{"formula": "HfN", "sg": "F-43m", "case": "B substituting for N, 1 in 16", "xc": "MACE-MPA-0 (machine-learned potential)", "substitution energy E_sub [eV]": 2.9}
{"formula": "Bi3SbTe6", "case": "neutral tellurium vacancy (V_Te) (site 4 of 6) in a sheet, 20-atom supercell, referenced to the pure elements", "xc": "PET-MAD-S 1.6+D3(BJ) (machine-learned potential)", "formation energy [eV]": 2.1}
{"formula": "Bi3SbSe2Te4", "sg": "Pm", "case": "nanosheet, 2 ML", "xc": "PBE+D3(BJ)", "remark": "doubtful", "valence band maximum below the vacuum level [eV]": 4.9}
{"formula": "MoReS2Se2", "sg": "Cm", "xc": "PET-OMAD-S (machine-learned potential)", "remark": "doubtful: it includes the strain energy of another functional's geometry", "formation energy from the elements [eV/atom]": -0.6}
{"formula": "Cd3ZnTe4", "sg": "P-43m", "case": "gold on the zinc site (Au_Zn), 1 of 4 replaced", "xc": "SCAN", "remark": "doubtful: it includes the strain energy of another functional's geometry", "substitution energy E_sub [eV]": 1.3}
{"formula": "Al2Ga2Te2SeS", "case": "sheet", "xc": "DFT (LDA)", "remark": "doubtful: it includes the strain energy of another functional's geometry", "alloy formation energy referenced to the corresponding Al4Te2SeS and Ga4Te2SeS sheets [meV/atom]": -16.50}
{"formula": "rock-salt SnTe", "sg": "Fm-3m", "case": "(110) surface, 9.1 Å film", "xc": "MS2", "surface formation energy [J/m^2]": 0.3}
{"formula": "MgBi", "case": "(11-20) thin film, roughly 9 angstroms thick", "xc": "DFT-PBE", "average DOS within approximately ±0.2 eV of the Fermi level [states/eV per atom]": 0.355}
{"formula": "ScAuGe", "sg": "P4/nmm", "case": "(100) surface, 11.9 Å film", "xc": "DFT-PBE", "avg. NN distance rNN [Å]": 2.735, "film thickness measured between the outermost atomic centers [Å]": 9.750, "shortest interatomic distance [Å]": 2.648}
{"formula": "fcc palladium", "case": "(111) face, 9.0 Å thick layer", "xc": "PET-OMat-S (machine-learned potential)", "surface formation energy [J/m^2]": 1.3, "experiment": "Pd (fcc, Fm-3m): mean surface energy = 2.1 J/m²"}
{"formula": "Ga3PAsSb", "sg": "Cm", "case": "(010) face, 4.1 Å thick layer", "xc": "PET-OMAD-S (machine-learned potential)", "surface formation energy [J/m^2]": 0.5}
{"formula": "In3GaN2As2", "sg": "Pm", "xc": "PET-OMat-S (machine-learned potential)", "polycrystalline longitudinal elastic wave velocity vl [km/s]": 4.461, "vt (polycrystal) [km/s]": 2.315, "Debye temperature (elastic) [K]": 280.8}
{"formula": "TaNb3C4", "sg": "P-6m2", "case": "neutral interstitial boron atom (B_i), cell size N_atoms = 32", "xc": "RPBE", "average DOS within approximately ±0.4 eV of the Fermi level [states/eV per atom]": 0.345}
{"formula": "ferrous sulfide", "sg": "Pnma", "case": "(001) face, 11.1 Å thick layer", "xc": "DFT-PBE", "remark": "doubtful", "avg. NN distance rNN [Å]": 2.182, "film thickness measured between the outermost atomic centers [Å]": 10.61, "shortest interatomic distance [Å]": 2.135}
{"formula": "RhCuAl2", "sg": "P4/mmm", "xc": "DFT-PBE", "average DOS within approximately ±0.4 eV of the Fermi level [states/eV per atom]": 0.335, "G_VRH [GPa]": 63.04, "Young's modulus (Voigt–Reuss–Hill average) [GPa]": 165.8, "C11 [GPa]": 202.7, "C12 [GPa]": 120.6, "C13 [GPa]": 129.8}
{"formula": "Si2CGe", "sg": "P3m1", "case": "(11-20) face, 6.8 Å thick layer", "xc": "DFT-PBEsol", "avg. NN distance rNN [Å]": 1.997, "film thickness measured between the outermost atomic centers [Å]": 6.782, "shortest interatomic distance [Å]": 1.825}
{"formula": "layered hexagonal AlN", "sg": "P63/mmc", "xc": "MACE-MPA-0 (machine-learned potential)", "formation energy from the elements [eV/atom]": -1.3, "experiment": "AlN (hexagonal, P63mc): formation enthalpy = -318 kJ/mol (298.15 K)"}
{"formula": "La2CeIr9", "sg": "R3m", "xc": "DFT (r2SCAN)", "energy relative to the composition-weighted average of LaIr3 and CeIr3 in their R-3m forms [meV/atom]": 4.415}
{"formula": "wurtzite GaP", "sg": "P63mc", "case": "(11-20) surface, 11.5 Å film", "xc": "RPBE+D3", "theoretical lowest direct bandgap [eV]": 1.856, "experiment": "GaP (P63mc): band gap = 2.19 eV (nanostructure, film, 10 K, photoluminescence excitation)"}
{"formula": "NaBaP", "sg": "P-62m", "xc": "PBE+D3", "remark": "doubtful: the cell isn't fully relaxed", "formation energy from the elements [eV/atom]": -0.8}
{"formula": "Ga2Al2PSb3", "sg": "P-4m2", "xc": "DFT-PBEsol", "lattice parameter a [Å]": 4.224, "c-axis lattice parameter [Å]": 11.96}
{"formula": "SiSn", "sg": "P3m1", "case": "neutral silicon vacancy (V_Si) (site 2 of 3), Si-rich environment, 24 atoms per supercell", "xc": "revPBE", "remark": "doubtful: it includes the strain energy of another functional's geometry", "formation energy [eV]": 0.9}
{"formula": "YScInN3", "sg": "C2/m", "case": "cadmium on the indium site (Cd_In) (site 2 of 2), with 16.7% cadmium", "xc": "SCAN", "theoretical max. energy gap near EF [eV]": 1.628, "theoretical occupied-unoccupied gap [eV]": 0.000}
{"formula": "InAl5P6", "sg": "P3m1", "case": "neutral aluminum vacancy (V_Al) (site 1 of 5), 48-atom supercell, referenced to the pure elements", "xc": "MACE-MPA-0 (machine-learned potential)", "formation energy [eV]": 3.7}